Computed values

| Crystal | Symmetry | Case | Theory | Remark | Result | experimental value |
|---|---|---|---|---|---|---|
| C7BrF4N | Pna21 | - | LDA | - | cell volume per atom 12.8 A^3/atom | volume = 14.34 Å³/atom (180 K, diffraction) |
| Mn6NiBi2 | P-62m, No. 189 | - | r²SCAN | - | a 7.509 angstrom; unit-cell parameter c 3.446 angstrom; mass density 7.956 g/cc; mean nearest-neighbor separation 2.600 angstrom | - |
| CoPtPd2Si5 | P3m1 | +3% uniaxial strain along [0001] | rMS-RPBEl | - | density of electronic states g(E) within roughly 0.2 eV on either side of the Fermi level 0.341 states/eV per atom | - |
| indium antimonide (InSb) | Cmcm, No. 63 | - | BEEF-vdW | - | reflectance at 589 nm 73.51 %; index of refraction at 589 nm 2.965; k at 589 nm 5.390; index of refraction at 193 nm 0.624; k at 193 nm 2.133 | InSb (F-43m): refractive index = 3.9 (approximate) |
| MnCo7 | Fm-3m, No. 225 | -1% biaxial strain parallel to (110) | GGA-PBEsol | doubtful | average in-plane stress (tensile positive) -4.212 GPa | - |
| B7N2P5 | I-4m2, No. 119 | - | PET-OMat-S (machine-learned potential) | - | lowest zone-center optical phonon frequency (negative if imaginary) 142.3 cm⁻¹ | - |
| Ta3PdPt2 | P4/mmm, No. 123 | - | optB88-vdW | doubtful: it includes the strain energy of another functional's geometry | E_f -0.52 eV/atom | - |
| Mg3S2Te | P-3m1 | - | r²SCAN | - | mass density 3.611 g/cc; mean nearest-neighbor separation 2.712 angstrom; a 3.855 angstrom; unit-cell parameter c 18.91 angstrom; average distance from the Mg site to its 6 nearest neighbors 2.730 angstrom | - |
| tin selenide (SnSe) | P-6m2, No. 187 | - | PET-OMat-S (machine-learned potential) | - | bulk modulus B_0 42 GPa | SnSe (Pnma): bulk modulus = 31 GPa (isothermal) |
| In3GaSe3S | Cm | +2% biaxial strain in the (100) plane, other dimensions held | HSE06+D3 | - | mean nearest-neighbor separation 2.548 angstrom; shortest Se–neighbor distance in the first coordination shell 2.479 angstrom; distance from selenium to the furthest atom in its first coordination sphere 2.673 angstrom | - |
| CsSnI2Br | Pmmm, No. 47 | - | GGA-PBEsol | - | cell volume per atom 42.0 A^3/atom | - |
| 87R-SiC | R3m | +0.75% uniaxial strain along [1-100] | Tersoff (force field) | - | strain energy E_s 0.810 meV per atom; uniaxial stress (tension positive) 3.347 GPa | - |
| HfZrPt2Pd4 | P4/mmm, No. 123 | - | LDA (VWN) | doubtful: the average over energy may be far from the value at the Fermi level itself, and can even change the other way | density of electronic states g(E) within roughly 0.2 eV on either side of the Fermi level 0.283 states/eV per atom | - |
| SmCo3B2 | P6/mmm, No. 191 | - | OFR2 | - | density of electronic states g(E) within roughly 0.2 eV on either side of the Fermi level 1.046 states/eV per atom; spin polarization near the Fermi level 66.39 %; highest spin magnetic moment among all atomic sites 5.073 μ_B | - |
| In2Al2N3Sb | R3m, No. 160 | - | r²SCAN | - | density of electronic states g(E) within roughly 0.2 eV on either side of the Fermi level 0.173 states/eV per atom | - |
| Cu6BiSbSe8 | Amm2, No. 38 | - | GGA-PBEsol | - | cell volume per atom 22.7 A^3/atom | - |
| In2PbZrO6 | R3, No. 146 | - | mBJ | - | direction-averaged hole mass m_h (harmonic mean) 3.016 m_0 | - |
| Cs2NpI6 | Fm-3m, No. 225 | - | sX-LDA | - | cell volume per atom 43.2 A^3/atom | - |
| PbVO3 | P2_1/m, No. 11 | opposite spins on successive (010) layers | PBEsol+SOC | - | highest spin magnetic moment among all atomic sites 0.904 μ_B; largest orbital moment magnitude on any atom 0.020 μ_B | - |
| ScNi4As2 | P4_2/mnm, No. 136 | - | LDA | doubtful: it includes the strain energy of another functional's geometry | E_f -0.63 eV/atom | - |
| AgZnTe2 | Cm | - | GGA-PBEsol | - | density of electronic states g(E) within roughly 0.4 eV on either side of the Fermi level 0.485 states/eV per atom; E − E(I-42d ordering) -11.18 meV per atom | - |
| Co13Ir3 | P4/mmm, No. 123 | - | HSE | doubtful: it includes the strain energy of another functional's geometry | E_f -0.24 eV/atom | - |
| Cu5Ag4 | I4/m | - | r²SCAN | - | E_f 0.14 eV/atom | - |
| Pt4SiGe3 | Pm, No. 6 | +2% biaxial strain parallel to (100) | r²SCAN | - | cell volume per atom 16.4 A^3/atom | - |